Calculated properties

[HSE06@PBE] 2H-GeC, (0001) biaxial strain, ε = -2.25%: computed band gap Eg = 3.06 eV
[HSE06+D3] ZrGe2SSe5 in Cm: computed band gap Eg = 0.77 eV
[evGW@r²SCAN] β-InSe in P63/mmc: computed band gap Eg = 1.53 eV [expt.: band gap 1.27 eV (300 K, optical absorption)]
[HISS] CH4N2Se in Pmc2_1, sheared by +1.8% between the [100] and [001] axes: computed band gap Eg = 4.47 eV
[r2SCAN] TaBaNO2 in P4/mmm: computed band gap Eg = 0.71 eV [expt.: TaBaNO2 (cubic perovskite, Pm-3m): band gap 1.7 eV (powder, UV-vis diffuse reflectance)]
[LDA] Zn3Pt2Ce in P6/mmm, (0001) biaxial strain, ε = -3%: computed band gap Eg = 0.00 eV
[LDA] SnGe2SeTe2 in P-3m1: computed band gap Eg = 0.00 eV
[vdW-DF-cx] SnInZnN3 in Cc (remark: doubtful: the gap is so narrow that the bands may be crossed or inverted): computed band gap Eg = 0.14 eV